[LDA] Zr2S3Se [P3m1, no. 156]: second-order elastic constant C33 = 55.04 GPa, second-order elastic constant C44 = 15.92 GPa
[PBEsol] La2TiRuO6 [P4/mmm, no. 123]: second-order elastic constant C33 = 433.3 GPa, second-order elastic constant C44 = 10.09 GPa, ν (Hill average) = 0.395
[r2SCAN] hexagonal CdTe, started as wurtzite: second-order elastic constant C33 = 69.98 GPa, second-order elastic constant C44 = 11.35 GPa, ν (Hill average) = 0.348, isotropic aggregate V_P = 3.223 km s⁻¹, polycrystalline shear wave velocity = 1.554 km s⁻¹, Debye temperature from elastic constants = 158.6 K [experimental value: CdTe (zincblende, F-43m): Poisson's ratio 0.41, longitudinal speed of sound 3.4 km/s (300 K), transverse speed of sound 1.7 km/s (300 K), Debye temperature 160 K (calorimetric, low-temperature limit)]
[PBE] CdS [P6_3mc, no. 186], on the lattice of CdSe: second-order elastic constant C33 = 55.75 GPa, second-order elastic constant C44 = 16.14 GPa, ν (Hill average) = 0.230, isotropic aggregate V_P = 3.579 km s⁻¹, polycrystalline shear wave velocity = 2.119 km s⁻¹, Debye temperature from elastic constants = 224.7 K [experimental value: unstrained CdS (P63mc): C44 14.9 GPa, Poisson's ratio 0.364 (isotropic average of measured elastic constants), longitudinal speed of sound 4.47 km/s, transverse speed of sound 1.79 km/s, Debye temperature 215 K (from elastic constants, low-temperature limit, T = 0); unstrained CdS (hexagonal, class 6mm, P63mc): C33 93.8 GPa]